Calculated properties

Task: estimate the HISS result for Mn(Ti) (site 2 of 2) in Ti3La4O12 (R-3) (1 in 6).
Answer: computed widest gap near the Fermi level 4.388 eV, computed gap between filled and empty levels 4.388 eV and net spin moment of the cell 3 μB
In the lab, undoped Ti3La4O12 (R-3) shows a band gap of 3.95 eV (powder, diffuse reflectance onset).

Task: estimate the MACE-MPA-0 (machine-learned potential) result for Co2LaSiN (Cmcm).
Answer: shear modulus (Hill average) 63.70 GPa, Young's modulus (Hill average) 164.4 GPa, highest zone-centre vibration of the computed cell 559.8 cm⁻¹, Poisson's ratio (Hill average) 0.290, longitudinal speed of sound in a polycrystal 5.448 km/s and transverse speed of sound in a polycrystal 2.961 km/s

Task: estimate the PET-MAD-S 1.6 (machine-learned potential) result for Sr2GeNAs (P2_1/m).
Answer: lowest optical phonon at the zone centre (negative if imaginary) 72.90 cm⁻¹

Q: What does LDA give for the (100) surface plane of Al2ZnPtCa (I4mm) (8.2 Å film)?
A: The computed band gap is 0.00 eV.